Simulation summary

GaP (P42/mnm) was studied in PBEsol, where its mean atomic volume equals 21.2 Å³/atom. When GaP (F-43m) is measured, the volume is 20.24 Å³/atom (diffraction).
Cd$_{3}$Sn$_{3}$Bi$_{2}$AsSb$_{3}$ (Cm) was studied in r²SCAN, where its mean density of states in a window of roughly ±0.4 eV centred on E$_{F}$ equals 0.207 states/eV per atom, its maximum phonon frequency at Γ (simulation cell) equals 213.7 cm⁻¹ and its ΔE$_{mix}$ vs. R3m CdSnAsSb and R3m CdSnBiSb equals -2.186 meV atom⁻¹.